| compound | space group | system | theory | remark | result | measured |
|---|---|---|---|---|---|---|
| Cu2Ga2Se3S | C2, monoclinic | at 3 GPa | HSE06 | - | maximum distance from S to its first-shell neighbors 2.292 Å; relative change in volume ΔV/V0 -3.909 % | - |
| CdZn7Se2Te6 | Pmm2, orthorhombic | +0.8% equibiaxial strain in (010) | r2SCAN | - | energy relative to the unstrained structure 1.072 meV/atom; avg. in-plane stress (+ = tension) 0.768 GPa | - |
| MgIn4As4Se | R3m | - | TPSS | - | calculated energy band gap 0.0 eV | - |
| HfTi2N2 | Immm | - | PBEsol | - | min. optical phonon freq. at Γ (imag. as negative) 158.7 cm^-1; λep 0.304; electronic MFP λe (T = 300 K) 8.243 nm | - |
| B4P2BiSb | P-4m2, tetragonal | - | r2SCAN | - | cell volume per atom 15 Å^3/atom | - |
| Ir-Zn compound Ir3Zn | Pmmm, orthorhombic | - | r2SCAN+SOC | - | cell volume per atom 14 Å^3/atom | - |
| germanium monophosphide | R-3m, rhombohedral | - | HSE06+D3(BJ) | doubtful | calculated energy band gap 0.2 eV | GeP (C2/m): band gap 0.9 eV |
| YInN2 | I41/amd | on the lattice of ScInN2 | HSE06 | - | calculated minimum direct band gap 3.172 eV | - |
| Li4AgCl5 | R3m | on the lattice of Li4AgBr5 | PBE0-1/3 | - | calculated energy band gap 5.6 eV | - |
| HgZn4Te5 | R3m | at 1.5 GPa | HSE06 | - | calculated minimum direct band gap 1.396 eV | - |
| Mg-Zn-Cu compound Mg3Zn2Cu | Cmmm, orthorhombic | in the unit cell of Mg3Au2Cu | HSE06 | - | electronic DOS in a window of about ±0.2 eV centered on the Fermi energy 0.291 states/eV per atom | - |
| InSbSeTe2 | C2/m, monoclinic | +3% [010] uniaxial strain | rVV10 | - | a-axis length 19.71 Å; b 4.391 Å; cell parameter along the c axis 7.393 Å; density 5.969 g/cm³; average nearest-neighbor distance ⟨dNN⟩ 2.901 Å; shortest Se–X distance (X in the first shell) 2.831 Å | - |
| Ti-Ir-Ni compound Ti2IrNi3 | R-3m, rhombohedral | - | HSE06 | - | calculated energy band gap 0.0 eV | - |
| InGaAlVAs4 | Pm, monoclinic | - | LDA | - | magnetization M 0.2 μ_B/atom | - |
| La3PbO2 (lanthanum lead oxide) | Fmmm, orthorhombic | - | HSE06 | - | calculated energy band gap 0.0 eV | - |
| In3BP4 | P-4m2, tetragonal | in the unit cell of Ga3BP4 | r2SCAN | doubtful: the gap is so narrow that the bands may be crossed or inverted | calculated minimum direct band gap 0.057 eV | - |
| cubic perovskite strontium ferrate(IV) | - | +3% equibiaxial strain in (110) | HSE06 | - | electronic DOS in a window of about ±0.2 eV centered on the Fermi energy 0.084 states/eV per atom; spin polarization around the Fermi energy 99.99 %; maximum spin magnetic moment on a single atom 3.690 Bohr magnetons; energy relative to the unstrained structure 20.60 meV/atom; avg. in-plane stress (+ = tension) 9.245 GPa | unstrained SrFeO3 (cubic perovskite, Pm-3m): ordered moment 2.7 μB (for Fe, 77 K, stoichiometric, helical order) |
| Ru-Ni-Al compound Ru2NiAl3 | P4/mmm, tetragonal | - | SevenNet-0 (machine-learned potential) | - | cell volume per atom 13 Å^3/atom | - |
| MgZr2O5 (magnesium zirconium oxide) | Cmcm, orthorhombic | - | rigid-ion Morse (force field) | - | θD from elastic constants 554.4 K | - |
| lithium metaniobate | P4mm, tetragonal | - | r2SCAN | - | min. optical phonon freq. at Γ (imag. as negative) 181.9 cm^-1; mean electronic dielectric constant ε∞ 4.260; long-wavelength index of refraction (isotropic average) 2.064; birefringence (ne − no) -0.158 | LiNbO3 (R3c): electronic permittivity 4.5 (single crystal, at 1060 nm, square of refractive index at 1.06 um), refractive index 2.25 (approximate), size of the birefringence 0.0919 (single crystal, at 600 nm) |
| rock-salt NbC | Fm-3m | +2% biaxial strain in the (110) plane, other dimensions held | HSE06 | - | electronic DOS in a window of about ±0.2 eV centered on the Fermi energy 0.308 states/eV per atom; mean Fermi velocity ⟨vF⟩ 9.663 10⁵ m/s; energy relative to the unstrained structure 20.38 meV/atom; avg. in-plane stress (+ = tension) 14.33 GPa | - |
| CsNbF3 (cesium niobium fluoride) | Pm-3m, cubic | - | GAM | - | E_form -2.0 eV per atom | - |
| AlB4N5 | I-4m2, tetragonal | - | GFN1-xTB (tight binding) | - | θD from elastic constants 1402 K | - |
| Al2BAs3 | P3m1, trigonal | at 3 GPa | PBEsol | - | min. optical phonon freq. at Γ (imag. as negative) 56.96 cm^-1; average κL at 300 K 31.09 W/(m K); κ_lat ⊥ c at 300 K 34.18 W/(m K); c-axis lattice thermal conductivity at 300 K 24.91 W/(m K); lattice thermal conductivity (κxx + κyy + κzz)/3 at 300 K with one isotope per element 31.29 W/(m K) | - |